DFT results

Calculations on RuAg2Cu3 [P3m1] with PBEsol+DMFT yield a largest lasting magnetic moment of any d shell in the paramagnetic regime of 0.473 μB, a maximum short-time (τ = 0) d-shell moment of 1.600 μB and a mass enhancement factor of 1.344. Calculations on AuGaTe2 [I-42d] with PET-MAD-S 1.6 (machine-learned potential) yield an average volume per atom of 30.0 Å3/atom. Calculations on Mg2Y2O5 [P63/mmc] (in the Mg2Sc2O5 lattice) with r²SCAN yield a computed Eg of 3.51 eV. In experiments on Na2Se (Fm-3m), the volume is 26.31 Å³/atom (diffraction). With TM, we obtain for sodium selenide (Na2Se) [Pn-3m] an average volume per atom of 40.1 Å3/atom.